Relaxed structures from a DFT study of interstitial K in Y3Al5O12 (Ia-3d)

They can include metastable forms and reference structures, such as a clean host or a free molecule. Learned potentials proposed many of the starting structures, and made any amorphous part.

A periodic cell (Al20KO48Y12, charge +1), relaxed in r2SCAN with forces of up to 0.43 eV/Å left:
81
Lattice="6.0052 6.0052 -6.0052 6.0052 6.0052 6.0052 6.0052 -6.0052 -6.0052" pbc="T T T"
O 11.699 -0.049 -10.143
Al 10.489 -0.234 -8.901
O 13.223 2.402 -8.741
O 9.444 1.169 -8.49
Al 11.994 3.008 -7.561
O 8.452 3.353 -7.218
O 7.807 -0.444 -6.499
O 11.406 1.801 -6.409
O 12.599 4.194 -6.396
O 6.701 -4.152 -6.207
Al 9.193 -1.464 -6.06
Al 12.029 0.021 -5.965
Y 9.017 1.511 -5.978
Al 9.051 4.487 -6.008
Y 14.998 4.49 -5.962
Al 6.05 5.863 -5.972
Al 11.981 5.974 -5.98
O 6.643 1.832 -5.667
O 10.27 -0.297 -5.36
O 7.836 5.6 -5.429
O 13.727 6.285 -5.383
O 8.759 -2.605 -4.787
O 14.374 2.619 -4.769
O 9.647 3.371 -4.781
K 4.986 -4.027 -4.475
Y 6.731 -2.274 -4.488
Al 5.996 3.024 -4.506
Y 12.007 3.003 -4.483
O 6.398 -0.246 -4.178
O 12.377 0.644 -4.187
O 11.623 5.37 -4.197
O 8.708 1.263 -3.606
O 15.287 4.721 -3.582
O 9.396 7.199 -3.576
O 4.787 2.408 -3.376
O 7.231 3.597 -3.389
O 13.132 8.338 -3.244
Y 4.468 0.035 -2.974
Y 10.52 0.012 -2.988
Al 9.027 3.022 -3.001
Al 14.977 2.976 -2.985
Y 7.52 5.958 -2.974
Al 10.508 5.974 -2.982
Y 13.492 5.995 -3.006
Al 9.124 8.96 -2.954
Al 7.539 0.189 -2.904
O 4.852 -2.304 -2.758
O 10.806 2.4 -2.557
O 13.197 3.594 -2.571
O 8.563 -1.194 -2.462
O 9.385 4.771 -2.361
O 2.624 1.237 -2.35
O 11.629 6.574 -1.76
O 6.364 0.65 -1.715
O 5.629 5.337 -1.664
Y 6.006 3.004 -1.479
Y 11.985 8.983 -1.482
Al 12.012 2.988 -1.405
O 8.339 2.626 -1.295
O 3.65 3.367 -1.245
O 9.571 8.63 -1.202
O 4.236 -0.375 -0.611
O 7.772 6.385 -0.601
O 10.181 0.439 -0.473
O 11.403 4.219 -0.227
Al 8.778 1.484 -0.063
Y 3.033 1.469 0.014
Y 8.96 4.518 0.012
Al 11.961 6.126 -0.008
Al 8.973 7.509 0.021
O 11.335 10.129 0.278
O 5.405 1.787 0.415
O 6.598 4.23 0.429
O 10.198 6.398 0.615
O 8.968 2.694 1.179
Al 6.021 2.997 1.546
O 8.599 4.837 2.467
O 4.831 3.643 2.707
Al 8.866 3.052 3.011
Al 7.485 6.052 3.046
O 6.354 5.451 4.258

A periodic cell (Al20KO48Y12, charge -1, atomic moments summing to 1.5 μB), relaxed in r2SCAN with forces of up to 0.38 eV/Å left:
81
Lattice="6.0052 6.0052 -6.0052 6.0052 6.0052 6.0052 6.0052 -6.0052 -6.0052" pbc="T T T"
O 11.577 0.414 -10.232
Al 10.478 -0.038 -8.99
O 13.233 2.59 -8.573
O 9.372 1.201 -8.402
Al 11.989 3.043 -7.475
O 8.393 3.322 -7.232
O 7.809 -0.36 -6.614
O 11.402 1.803 -6.367
O 12.627 4.227 -6.334
Al 9.034 4.466 -6.053
Al 9.046 -1.468 -6.025
Al 11.983 0.004 -5.955
Y 9.003 1.501 -6.004
Y 15.007 4.509 -5.999
Al 12.045 5.987 -6
O 6.637 1.795 -5.64
O 7.78 5.551 -5.618
O 10.225 -0.326 -5.381
O 13.798 6.373 -5.381
O 8.585 -2.566 -4.784
O 14.383 2.647 -4.798
O 9.62 3.364 -4.807
Y 5.729 -2.712 -4.507
Al 6.007 3.01 -4.531
Y 12.013 3.005 -4.5
K 7.542 7.466 -4.498
O 6.415 -0.555 -4.24
O 12.37 0.632 -4.214
O 11.648 5.398 -4.203
O 8.647 1.216 -3.628
O 15.341 4.789 -3.628
O 4.781 2.437 -3.426
O 7.245 3.568 -3.406
O 9.46 7.236 -3.387
O 13.221 8.379 -3.371
Al 15.009 3.032 -3.055
Y 4.5 0.031 -3.042
Al 7.534 0.004 -3
Y 10.513 0.008 -3.007
Al 9.032 2.966 -3.006
Al 10.547 5.983 -2.956
Y 13.514 6.01 -3.008
Al 14.975 9.001 -2.985
Al 9.067 -2.942 -2.943
O 10.791 2.384 -2.672
Y 7.505 5.708 -2.661
O 4.726 -2.39 -2.561
O 13.214 3.615 -2.641
O 2.595 1.24 -2.466
O 8.679 -1.175 -2.377
O 9.459 4.721 -2.383
O 6.426 0.577 -1.778
O 11.692 6.625 -1.779
O 5.551 5.393 -1.712
Y 6.039 2.967 -1.502
Al 11.976 3.024 -1.533
Y 12.019 9.003 -1.503
O 3.616 3.458 -1.291
O 8.435 2.582 -1.225
O 9.633 8.687 -1.174
O 4.286 -0.447 -0.622
O 10.19 0.333 -0.627
O 7.77 6.413 -0.542
O 12.442 1.781 -0.437
O 11.402 4.286 -0.445
Y 3.286 1.505 -0.345
Al 9.01 1.476 -0.002
Y 8.983 4.507 0.039
Al 12.02 6.049 -0.022
Al 9.014 7.538 0.003
O 11.383 10.187 0.327
O 5.434 1.767 0.403
O 6.574 4.227 0.422
O 10.239 6.431 0.572
O 9.574 2.595 1.236
Al 5.999 3.003 1.527
O 8.585 4.776 2.426
O 4.825 3.633 2.673
Al 7.477 6 2.995
O 6.333 5.38 4.175
Al 5.949 5.946 5.945

A periodic cell (Al20KO48Y12, atomic moments summing to 0.8 μB), relaxed in r2SCAN with forces of up to 0.20 eV/Å left:
81
Lattice="6.0052 6.0052 -6.0052 6.0052 6.0052 6.0052 6.0052 -6.0052 -6.0052" pbc="T T T"
K 13.503 1.502 -10.499
O 11.568 0.422 -10.234
Al 10.48 -0.043 -8.986
O 13.236 2.587 -8.566
O 9.378 1.205 -8.405
Al 11.988 3.051 -7.479
O 8.4 3.337 -7.233
O 7.806 -0.367 -6.612
O 11.405 1.805 -6.375
O 12.622 4.232 -6.335
Al 9.051 -1.47 -6.027
Al 11.99 0.013 -5.967
Y 9.004 1.502 -6.004
Al 9.032 4.478 -6.048
Y 15.008 4.506 -5.997
Al 12.052 5.986 -5.994
O 6.627 1.789 -5.634
O 7.785 5.566 -5.573
O 10.236 -0.329 -5.395
O 13.803 6.381 -5.383
O 8.575 -2.559 -4.781
O 14.393 2.629 -4.792
O 9.617 3.371 -4.807
Y 5.745 -2.727 -4.51
Al 6.001 3 -4.521
Y 12.015 3.003 -4.501
O 6.384 -0.574 -4.233
O 12.388 0.625 -4.217
O 11.642 5.403 -4.206
O 8.638 1.211 -3.628
O 15.343 4.778 -3.612
O 4.786 2.414 -3.397
O 7.239 3.572 -3.389
O 9.447 7.231 -3.434
O 13.225 8.388 -3.378
Y 4.503 0.044 -3.037
Al 7.524 0.001 -3
Y 10.514 0.007 -3.01
Al 9.035 2.959 -3.015
Al 15.003 3.026 -3.04
Al 10.538 5.985 -2.962
Y 13.51 6.009 -3.007
Al 14.975 9.001 -2.983
O 10.788 2.388 -2.672
Y 7.516 5.719 -2.744
O 4.736 -2.368 -2.588
O 13.213 3.61 -2.633
O 8.672 -1.174 -2.375
O 2.623 1.232 -2.418
O 9.435 4.728 -2.376
O 6.401 0.589 -1.784
O 11.679 6.618 -1.779
O 5.585 5.379 -1.732
Y 6.05 2.975 -1.501
Al 11.969 3.024 -1.529
Y 12.02 9.001 -1.503
O 3.631 3.419 -1.268
O 8.426 2.6 -1.222
O 9.637 8.672 -1.177
O 4.276 -0.416 -0.633
O 10.189 0.337 -0.629
O 7.777 6.392 -0.584
O 12.447 1.778 -0.442
O 11.382 4.276 -0.421
Y 3.265 1.497 -0.251
Al 11.95 11.945 -0.064
Al 9.015 1.485 -0.002
Y 8.963 4.504 0.022
Al 12.02 6.047 -0.026
Al 9.011 7.523 -0.003
O 11.385 10.183 0.337
O 5.426 1.775 0.38
O 6.594 4.226 0.4
O 10.226 6.399 0.588
O 9.592 2.626 1.228
Al 6.005 3.007 1.517
O 8.617 4.79 2.41
O 4.828 3.631 2.663
Al 7.494 6.004 3.003
Al 3.067 3.067 3.067
O 6.347 5.377 4.179

A periodic cell (Al40KO96Y24, charge +1), relaxed in r2SCAN:
161
Lattice="0 0 -12.0104 0 12.0104 0 12.0104 0 0" pbc="T T T"
Y 2.996 7.517 -12
Y 9.009 10.491 -12.005
Al 0.055 11.865 -11.998
O 11.364 10.125 -11.761
O 0.628 7.834 -11.698
O 5.425 1.782 -11.638
O 6.568 4.23 -11.64
O 1.837 11.607 -11.452
O 7.729 0.286 -11.423
O 4.264 5.695 -11.414
O 10.197 6.398 -11.426
O 8.959 2.695 -10.86
O 2.772 3.384 -10.827
O 8.38 8.623 -10.799
O 3.628 9.373 -10.806
K 11.006 1.996 -10.507
Al 6.02 2.996 -10.492
Y 0.74 3.742 -10.51
Y 6.003 9.005 -10.509
Al 12.005 9.022 -10.525
O 0.382 5.774 -10.19
O 6.371 6.629 -10.211
O 5.621 11.382 -10.218
O 11.704 11.959 -10.157
O 3.396 1.189 -9.591
O 8.605 4.838 -9.566
O 2.693 7.265 -9.603
O 9.295 10.731 -9.596
O 10.79 8.426 -9.379
O 1.228 9.569 -9.377
O 7.124 2.356 -9.257
O 4.832 3.629 -9.319
Y 7.489 0.001 -9.013
Al 3.127 2.942 -8.974
Al 8.864 3.058 -9.019
Y 4.515 5.998 -9.017
Al 7.482 6.045 -8.978
Y 10.47 6.043 -8.98
Al 3.026 9.016 -9
Al 8.973 8.991 -8.998
Y 1.522 11.959 -8.982
Al 4.513 11.976 -8.989
Al 1.528 6.192 -8.906
Al 10.493 11.783 -8.904
O 1.216 2.393 -8.754
O 10.867 3.713 -8.77
O 4.791 8.398 -8.626
O 7.201 9.601 -8.625
O 9.467 1.199 -8.525
O 2.526 4.778 -8.524
O 8.627 7.242 -8.373
O 3.376 10.77 -8.385
O 5.619 0.579 -7.766
O 6.366 5.41 -7.773
O 0.348 6.658 -7.725
O 11.653 11.344 -7.684
Al 12.002 3.014 -7.574
Y 5.988 2.998 -7.461
Y 0.001 9.008 -7.481
Al 5.995 9.003 -7.496
O 3.59 2.639 -7.204
O 8.44 3.362 -7.224
O 2.393 8.623 -7.21
O 9.613 9.388 -7.209
O 1.79 0.371 -6.608
O 10.219 5.639 -6.606
O 4.182 6.349 -6.629
O 7.816 11.657 -6.623
O 11.413 1.798 -6.418
O 0.601 4.209 -6.402
O 6.596 7.786 -6.364
O 5.399 10.219 -6.361
Al 2.999 1.491 -5.987
Y 9.028 1.498 -6.009
Y 2.982 4.502 -5.986
Al 9.011 4.507 -5.999
Al 5.993 6.003 -6.003
Al 11.994 6.004 -5.988
Al 2.996 7.498 -5.993
Y 9 7.516 -5.99
Y 3.003 10.496 -5.988
Al 9.012 10.515 -5.988
Al 0.012 12.004 -5.977
Al 6.009 12.004 -6.004
O 6.621 1.785 -5.631
O 5.375 4.221 -5.623
O 11.387 7.792 -5.611
O 0.633 10.217 -5.6
O 4.216 0.365 -5.389
O 7.788 5.631 -5.403
O 1.78 6.361 -5.385
O 10.226 11.651 -5.374
O 2.384 2.63 -4.786
O 9.629 3.371 -4.792
O 3.606 8.622 -4.781
O 8.398 9.386 -4.781
Al 6.002 3.002 -4.509
Y 12.008 2.999 -4.504
Al 0.001 9.004 -4.499
Y 6.002 9.004 -4.503
O 0.37 0.62 -4.215
O 11.639 5.385 -4.221
O 5.62 6.607 -4.226
O 6.384 11.4 -4.226
O 8.65 1.217 -3.633
O 3.359 4.782 -3.623
O 9.374 7.217 -3.618
O 2.63 10.79 -3.604
O 4.79 2.379 -3.395
O 7.216 3.634 -3.407
O 1.22 8.377 -3.384
O 10.794 9.622 -3.377
Al 1.507 0.002 -3.008
Al 7.514 0.003 -3.019
Y 10.507 0.02 -2.999
Al 3.003 2.986 -3.019
Al 9.003 3.013 -3.03
Y 1.5 5.983 -3.022
Al 4.496 5.998 -3.014
Y 7.495 6.003 -3.019
Al 10.499 6.001 -3.02
Al 3.002 8.995 -3.004
Al 9.002 9.01 -3.004
Y 4.515 12.002 -3.017
O 10.808 2.404 -2.589
O 1.208 3.603 -2.605
O 7.218 8.4 -2.646
O 4.784 9.598 -2.643
O 2.638 1.21 -2.4
O 9.38 4.791 -2.399
O 3.346 7.184 -2.378
O 8.656 10.818 -2.384
O 6.386 0.604 -1.799
O 5.621 5.394 -1.797
O 11.648 6.591 -1.803
O 0.36 11.442 -1.784
Y 6.006 3.002 -1.526
Al 6.002 8.997 -1.512
Y 12.007 8.989 -1.547
Al 0.013 2.993 -1.433
O 8.342 2.643 -1.324
O 3.657 3.351 -1.281
O 9.587 8.62 -1.241
O 2.408 9.368 -1.234
O 7.769 6.378 -0.623
O 4.241 11.628 -0.634
O 10.209 0.458 -0.481
O 1.776 5.527 -0.481
O 5.396 7.793 -0.381
O 6.6 10.202 -0.383
O 11.401 4.218 -0.254
O 0.712 1.86 -0.236
Al 8.783 1.484 -0.103
Al 3.19 4.53 -0.1
Y 3.041 1.461 -0.026
Y 8.958 4.523 -0.026
Al 6.014 6.028 -0.007
Al 11.951 6.129 -0.033
Al 8.974 7.515 -0.018
Al 3.044 10.484 -0.029
Al 5.99 11.975 -0.01

A periodic cell (Al20KO48Y12, charge +1), relaxed in r2SCAN with forces of up to 0.33 eV/Å left:
81
Lattice="6.0052 6.0052 -6.0052 6.0052 6.0052 6.0052 6.0052 -6.0052 -6.0052" pbc="T T T"
O 11.635 0.597 -10.305
Al 10.464 -0.025 -9.15
Al 9.107 2.911 -9.054
O 13.261 2.328 -8.656
O 10.897 3.433 -8.575
O 9.386 1.156 -8.43
Al 12.1 2.906 -7.454
O 8.423 3.338 -7.272
O 7.788 -0.345 -6.616
O 12.615 4.178 -6.35
Al 11.862 -0.088 -6.35
O 11.458 1.708 -6.299
Al 8.971 4.51 -6.072
Al 8.981 -1.495 -6.038
Al 6.008 0.053 -5.983
Y 8.991 1.508 -6.003
Y 14.941 4.441 -6.016
Al 12.024 5.982 -6.024
O 6.635 1.795 -5.655
O 10.244 -0.375 -5.454
O 7.77 5.685 -5.488
O 13.782 6.334 -5.421
O 8.375 -2.634 -4.825
O 14.399 2.54 -4.83
O 9.54 3.392 -4.822
Y 5.99 -3.005 -4.471
Al 5.971 2.944 -4.506
Y 11.84 3.124 -4.443
O 6.343 -0.562 -4.206
O 11.616 5.437 -4.227
O 15.345 4.756 -3.691
O 9.4 7.252 -3.661
O 8.666 1.201 -3.592
O 12.025 1.207 -3.422
O 4.774 2.35 -3.368
O 7.19 3.592 -3.413
O 13.264 8.421 -3.434
Y 7.513 6.018 -3.082
Al 8.99 -3.014 -3.037
Y 10.423 -0.171 -3.022
Y 4.473 -0.079 -2.97
Al 7.481 0.011 -3.007
Al 8.928 3.051 -3.02
Al 10.492 6.037 -3.008
Y 13.503 6.021 -3.036
O 13.241 3.651 -2.64
O 10.608 2.859 -2.469
O 8.544 -1.27 -2.427
O 9.275 4.912 -2.421
O 2.672 1.23 -2.291
O 5.586 5.33 -1.976
O 6.376 0.588 -1.774
O 11.654 6.612 -1.811
Y 6.007 2.95 -1.542
Al 11.962 3.221 -1.513
Y 12.054 8.999 -1.538
O 9.628 8.659 -1.292
O 8.295 2.613 -1.218
O 3.622 3.387 -1.223
O 10.178 0.267 -0.682
O 7.734 6.377 -0.733
O 4.237 -0.396 -0.606
O 12.579 1.789 -0.598
O 11.466 4.291 -0.267
Al 8.98 1.427 -0.091
Y 9.191 4.392 -0.1
Al 9.015 7.503 -0.149
Y 3.169 1.521 0.079
Al 11.889 11.855 0.067
O 6.524 4.286 0.322
O 5.431 1.789 0.352
O 11.338 10.147 0.399
O 10.206 6.41 0.508
O 9.745 2.443 1.093
Al 6.031 3.018 1.464
K 7.666 6.051 1.632
O 9.123 4.509 2.191
O 4.792 3.602 2.587
Al 9.024 9.007 2.97
Al 7.016 6.864 3.962
O 6.34 5.304 4.31

A periodic cell (Al20KO48Y12, charge +1), relaxed in HSE06 with forces of up to 0.15 eV/Å left:
81
Lattice="6.0052 6.0052 -6.0052 6.0052 6.0052 6.0052 6.0052 -6.0052 -6.0052" pbc="T T T"
O 11.7 -0.055 -10.14
Al 10.488 -0.24 -8.897
O 13.22 2.405 -8.747
O 9.44 1.163 -8.492
Al 11.995 3.013 -7.562
O 8.452 3.35 -7.218
O 7.814 -0.442 -6.496
O 11.408 1.806 -6.409
O 12.598 4.192 -6.39
O 6.705 -4.144 -6.204
Al 9.201 -1.463 -6.067
Al 12.029 0.022 -5.965
Y 9.022 1.51 -5.98
Al 9.052 4.485 -6.008
Y 14.993 4.49 -5.964
Al 6.052 5.861 -5.97
Al 11.979 5.974 -5.979
O 6.642 1.83 -5.665
O 10.27 -0.294 -5.362
O 7.841 5.603 -5.43
O 13.726 6.283 -5.381
O 8.759 -2.602 -4.791
O 14.372 2.623 -4.774
O 9.648 3.366 -4.785
K 4.983 -4.027 -4.478
Y 6.729 -2.275 -4.485
Al 5.997 3.02 -4.502
Y 12.006 3.001 -4.483
O 6.402 -0.247 -4.173
O 12.372 0.643 -4.181
O 11.627 5.368 -4.193
O 8.711 1.264 -3.604
O 15.287 4.72 -3.585
O 9.392 7.195 -3.575
O 4.79 2.405 -3.372
O 7.228 3.595 -3.384
O 13.131 8.339 -3.247
Y 4.474 0.034 -2.971
Y 10.515 0.017 -2.987
Al 9.028 3.023 -3.001
Al 14.978 2.975 -2.987
Y 7.519 5.953 -2.971
Al 10.509 5.973 -2.983
Y 13.495 5.989 -3.004
Al 9.123 8.959 -2.953
Al 7.542 0.195 -2.898
O 4.857 -2.299 -2.76
O 10.81 2.402 -2.558
O 13.196 3.592 -2.575
O 8.566 -1.189 -2.466
O 2.629 1.232 -2.351
O 9.382 4.775 -2.36
O 11.633 6.571 -1.761
O 6.361 0.654 -1.715
O 5.635 5.335 -1.666
Y 6.004 3.004 -1.48
Y 11.982 8.981 -1.481
Al 12.016 2.99 -1.404
O 8.336 2.634 -1.294
O 3.654 3.362 -1.245
O 9.57 8.633 -1.2
O 4.231 -0.37 -0.61
O 7.776 6.381 -0.601
O 10.171 0.435 -0.472
O 11.407 4.215 -0.22
Al 8.769 1.484 -0.067
Y 3.033 1.475 0.011
Y 8.954 4.519 0.01
Al 11.96 6.125 -0.008
Al 8.972 7.509 0.022
O 11.338 10.13 0.284
O 5.403 1.79 0.412
O 6.596 4.227 0.424
O 10.196 6.393 0.614
O 8.958 2.696 1.176
Al 6.019 2.997 1.542
O 8.603 4.843 2.468
O 4.83 3.641 2.705
Al 8.862 3.056 3.009
Al 7.484 6.053 3.047
O 6.35 5.453 4.257

A periodic cell (Al20KO48Y12, net moment 1 μB), relaxed in HSE06 with forces of up to 0.15 eV/Å left:
81
Lattice="6.0052 6.0052 -6.0052 6.0052 6.0052 6.0052 6.0052 -6.0052 -6.0052" pbc="T T T"
O 11.674 -0.078 -10.153
Al 10.488 -0.253 -8.893
O 13.269 2.484 -8.636
O 9.437 1.154 -8.5
Al 11.983 3.04 -7.542
O 8.448 3.335 -7.223
O 7.826 -0.429 -6.518
O 11.399 1.82 -6.402
O 12.587 4.215 -6.373
O 6.636 -4.168 -6.29
Al 9.209 -1.443 -6.064
Al 12.036 0.036 -5.974
Y 9.016 1.515 -5.975
Al 9.054 4.476 -6.023
Y 15.004 4.495 -5.969
Al 6.061 5.866 -5.981
Al 11.974 5.989 -5.973
O 6.635 1.81 -5.646
O 7.828 5.56 -5.453
O 10.277 -0.27 -5.362
O 13.728 6.286 -5.378
O 8.783 -2.535 -4.761
O 14.373 2.631 -4.773
O 9.642 3.364 -4.793
K 4.939 -4.067 -4.489
Y 6.732 -2.441 -4.54
Al 5.995 3.024 -4.508
Y 12.004 3.009 -4.49
O 6.422 -0.355 -4.172
O 12.378 0.656 -4.185
O 11.63 5.374 -4.185
O 8.693 1.249 -3.61
O 15.278 4.716 -3.581
O 9.472 7.238 -3.536
O 4.786 2.409 -3.379
O 7.223 3.594 -3.398
O 13.135 8.339 -3.241
Y 4.482 0.037 -2.956
Y 10.526 0.033 -2.982
Al 8.998 3.033 -3.019
Al 14.973 2.971 -2.977
Y 7.531 6.045 -3.044
Al 10.527 5.977 -2.961
Y 13.498 5.991 -2.997
Al 7.544 0.144 -2.912
Al 9.138 8.988 -2.925
O 4.828 -2.335 -2.756
O 10.782 2.408 -2.596
O 13.184 3.6 -2.587
O 8.627 -1.165 -2.391
O 2.624 1.238 -2.362
O 9.382 4.785 -2.378
O 6.376 0.643 -1.725
O 5.632 5.349 -1.662
O 11.655 6.559 -1.739
Y 5.994 3.015 -1.488
Y 11.982 8.961 -1.475
Al 11.979 2.996 -1.446
O 8.329 2.641 -1.307
O 3.647 3.385 -1.244
O 9.611 8.634 -1.178
O 4.235 -0.381 -0.605
O 7.78 6.407 -0.586
O 10.156 0.446 -0.481
O 11.398 4.213 -0.25
Al 8.751 1.492 -0.081
Y 8.939 4.531 -0.027
Al 11.972 6.088 0.017
Al 8.988 7.515 0.034
Y 2.996 1.483 0.08
O 11.342 10.127 0.269
O 5.431 1.798 0.416
O 6.593 4.241 0.427
O 10.201 6.385 0.628
O 8.936 2.713 1.158
Al 6.028 3.006 1.547
O 8.602 4.845 2.478
O 4.852 3.661 2.716
Al 8.87 3.061 3.004
Al 7.485 6.059 3.047
O 6.35 5.447 4.249

A periodic cell (Al20KO48Y12, charge -1, net moment 2 μB), relaxed in HSE06:
81
Lattice="6.0052 6.0052 -6.0052 6.0052 6.0052 6.0052 6.0052 -6.0052 -6.0052" pbc="T T T"
O 11.576 0.409 -10.227
Al 10.479 -0.041 -8.986
O 13.225 2.596 -8.572
O 9.369 1.198 -8.404
Al 11.984 3.047 -7.473
O 8.394 3.318 -7.233
O 7.812 -0.357 -6.612
O 11.403 1.805 -6.364
O 12.627 4.226 -6.33
Al 9.038 4.465 -6.058
Al 9.049 -1.469 -6.028
Al 11.984 0.003 -5.954
Y 9.007 1.5 -6.005
Y 15.005 4.509 -6.001
Al 12.049 5.988 -6.002
O 6.636 1.799 -5.64
O 7.788 5.554 -5.635
O 10.225 -0.325 -5.381
O 13.803 6.373 -5.381
O 8.59 -2.566 -4.789
O 14.384 2.647 -4.8
O 9.617 3.363 -4.808
Y 5.729 -2.712 -4.505
Al 6.008 3.014 -4.529
Y 12.011 3.005 -4.503
K 7.541 7.468 -4.498
O 6.408 -0.563 -4.236
O 12.369 0.63 -4.211
O 11.651 5.4 -4.201
O 8.645 1.212 -3.629
O 15.339 4.79 -3.629
O 4.785 2.438 -3.425
O 7.24 3.575 -3.398
O 9.459 7.228 -3.371
O 13.217 8.38 -3.371
Al 15.011 3.032 -3.057
Y 4.505 0.035 -3.042
Al 7.532 0.003 -3
Y 10.508 0.01 -3.008
Al 9.029 2.963 -3.005
Al 10.55 5.978 -2.951
Y 13.515 6.009 -3.006
Al 14.974 9.001 -2.987
Al 9.065 9.065 -2.942
O 10.792 2.386 -2.677
Y 7.506 5.711 -2.663
O 4.727 -2.385 -2.57
O 13.211 3.614 -2.646
O 2.601 1.236 -2.46
O 8.679 -1.175 -2.379
O 9.453 4.722 -2.378
O 6.424 0.578 -1.782
O 11.697 6.623 -1.778
O 5.56 5.389 -1.714
Y 6.04 2.965 -1.502
Al 11.972 3.029 -1.535
Y 12.019 9.003 -1.503
O 3.618 3.45 -1.29
O 8.434 2.585 -1.221
O 9.632 8.688 -1.171
O 4.285 -0.44 -0.626
O 10.189 0.332 -0.624
O 7.775 6.407 -0.547
O 12.432 1.791 -0.436
O 11.398 4.284 -0.435
Y 3.284 1.504 -0.341
Al 9.011 1.479 -0.002
Y 8.979 4.503 0.04
Al 12.02 6.05 -0.019
Al 9.015 7.536 0.003
O 11.386 10.188 0.324
O 5.428 1.77 0.395
O 6.572 4.223 0.419
O 10.235 6.425 0.573
O 9.581 2.602 1.232
Al 5.996 3.001 1.524
O 8.591 4.781 2.426
O 4.825 3.629 2.675
Al 7.48 5.999 2.995
O 6.33 5.383 4.172
Al 5.952 5.949 5.944

A periodic cell (Al20KO48Y12, net moment 1 μB), relaxed in HSE06 with forces of up to 0.11 eV/Å left:
81
Lattice="6.0052 6.0052 -6.0052 6.0052 6.0052 6.0052 6.0052 -6.0052 -6.0052" pbc="T T T"
O 11.554 0.42 -10.232
Al 10.472 -0.037 -8.981
Al 15.068 3.065 -8.942
O 13.224 2.616 -8.574
O 9.365 1.212 -8.414
Al 11.98 3.061 -7.481
O 8.402 3.335 -7.237
O 7.812 -0.364 -6.611
O 6.434 -4.214 -6.431
O 11.397 1.817 -6.374
O 12.619 4.236 -6.333
Al 9.04 4.479 -6.059
Al 9.057 -1.467 -6.027
Al 11.986 0.022 -5.96
Y 9.007 1.505 -6.009
Y 15.009 4.502 -5.995
Al 12.057 5.995 -6.005
O 6.616 1.779 -5.641
O 7.799 5.572 -5.597
O 10.232 -0.321 -5.384
O 13.811 6.379 -5.387
O 8.579 -2.572 -4.793
O 14.405 2.635 -4.782
O 9.626 3.369 -4.818
Y 5.749 -2.757 -4.521
Al 5.997 2.987 -4.521
Y 12.016 3.005 -4.505
K 7.497 7.479 -4.465
O 6.364 -0.593 -4.227
O 12.387 0.637 -4.205
O 11.657 5.412 -4.214
O 8.638 1.201 -3.642
O 15.338 4.78 -3.605
O 4.798 2.404 -3.373
O 7.245 3.557 -3.414
O 9.464 7.229 -3.442
O 13.218 8.392 -3.375
Y 4.503 0.055 -3.052
Al 7.519 -0.002 -3.003
Y 10.512 0.008 -3.01
Al 9.039 2.951 -3.024
Al 15.008 3.029 -3.028
Al 10.547 5.981 -2.97
Y 13.511 6.009 -3.007
Al 14.971 9.011 -2.992
O 10.791 2.378 -2.681
Y 7.508 5.68 -2.698
O 4.739 -2.354 -2.611
O 13.209 3.606 -2.637
O 8.674 -1.17 -2.375
O 2.645 1.225 -2.4
O 9.462 4.718 -2.385
O 6.38 0.591 -1.803
O 11.684 6.612 -1.78
O 5.556 5.384 -1.718
Y 6.108 3.034 -1.492
Al 11.965 3.023 -1.534
Y 12.018 8.999 -1.5
O 3.632 3.406 -1.257
O 8.437 2.567 -1.23
O 9.632 8.67 -1.172
O 4.27 -0.39 -0.644
O 10.198 0.323 -0.625
O 7.771 6.414 -0.567
O 11.384 4.265 -0.408
Y 3.261 1.516 -0.222
Al 11.956 11.943 -0.058
Al 9.03 1.476 0
Y 8.908 4.494 -0.035
Al 12.015 6.036 -0.03
Al 9.016 7.522 0.01
O 11.388 10.175 0.337
O 5.425 1.791 0.36
O 6.583 4.232 0.434
O 10.216 6.376 0.596
O 9.594 2.645 1.212
Al 5.989 3.004 1.526
O 8.636 4.808 2.411
O 4.82 3.628 2.678
Al 7.498 6.007 3.007
O 6.346 5.378 4.178
